compound & space group & case & theory & remark & ionization energy [eV] & expt. \\
\hline
ordered Sc$_{0.75}$Al$_{0.25}$N(010) slab & C2/m, no. 12 & 7.8 Å slab & GGA-PBEsol & - & 3.53 & - \\
HgO$_4$S & Pmn2$_1$, no. 31 & 2D sheet, 1L & DFT-LDA & - & 7.71 & - \\
InGaSbAs & P3m1 & (11-20) surface, 6.4 Å film & GGA-PBEsol & - & 4.95 & - \\
ordered Ga$_{0.5}$Al$_{0.5}$Sb(11$\bar{2}$0) slab & R3m, no. 160 & 11.0 Å slab & GGA-PBE & - & 4.66 & - \\
ordered InTe$_{0.5}$Se$_{0.5}$ & R3m, no. 160 & 2D sheet, 1L & PBE+D3 & doubtful & 4.95 & - \\
ordered W$_{0.5}$Mo$_{0.5}$Te$_2$ & Pmmn, no. 59 & 2D sheet, 1L & DFT-LDA & - & 5.05 & - \\
Bi$_2$Te$_3$ & R$\bar{3}$m, no. 166 & 2D sheet, thickness of 2 layers & HSE & - & 5.21 & Bi2Te3 (R-3m): ionisation energy = 5.3 eV (photoemission threshold) \\
As$_2$CdO$_6$(11$\bar{2}$0) slab & P$\bar{3}$1m, no. 162 & 4.9 Å slab & AM05 & - & 7.43 & - \\
ordered Cd$_{0.25}$Zn$_{0.75}$S & - & (11$\bar{2}$0) surface slab, approximately 8 Å thick, indexed in the ordered unit cell, with Te on the outermost S sites & GGA-PBE & - & 5.96 & - \\
ordered MgSe$_{0.75}$Te$_{0.25}$(010) slab & Cm, no. 8 & 10.7 Å slab & DFT-LDA & - & 6.07 & - \\
Cd$_2$O$_4$Si(010) slab & Pbam, no. 55 & 14.6 Å slab & r²SCAN & - & 5.30 & - \\
ordered Mg$_{0.6}$Zn$_{0.4}$O(110) slab & I4/mmm, no. 139 & 8.6 Å slab & GGA-PBE & - & 5.01 & - \\
AlGaP2 & P3m1 & (11-20) surface, 5.8 Å film & DFT-LDA & - & 5.91 & - \\
S$_2$Zr(010) slab & P2$_1$/c, no. 14 & 12.7 Å slab & vdW-DF-cx & - & 3.93 & S2Zr (P-3m1): ionisation energy = 6.9 eV (single crystal, (001) face, photoemission threshold) \\
PbF4 & I4/mmm & sheet, 2 layers & r²SCAN+D3(BJ) & - & 11.21 & - \\
GeSSe & - & 2D sheet & GGA-PBE & doubtful & 6.07 & - \\
AsN & Cmc2$_1$, no. 36 & 2D sheet, thickness of 2 layers & DFT-LDA & - & 5.07 & - \\
HfS$_2$Se$_2$Sn & P2/m, no. 10 & 2D sheet, thickness of 2 layers & r²SCAN+D3(BJ) & - & 6.41 & - \\
rock-salt ClRb(001) slab & - & 13.1 Å slab & HSE & - & 6.94 & - \\
Cd$_6$SeTe$_5$(10$\bar{1}$0) slab & P31m, no. 157 & 6.9 Å slab & GGA-PBEsol & - & 5.55 & - \\
I$_2$Pb & Cmce, no. 64 & 2D sheet, thickness of 3 layers & HSE06@PBE & - & 6.58 & - \\
Ge4SSeTe2 & Pm & sheet, 2 layers & rev-vdW-DF2 & doubtful & 4.76 & - \\
ordered Al$_{0.5}$Ga$_{0.5}$N & - & 2D sheet & r²SCAN & - & 5.53 & - \\
hexagonal-diamond Ge & P63/mmc & (0001) surface, 13.4 Å film, hydrogen-capped & GGA-PBEsol & - & 4.21 & - \\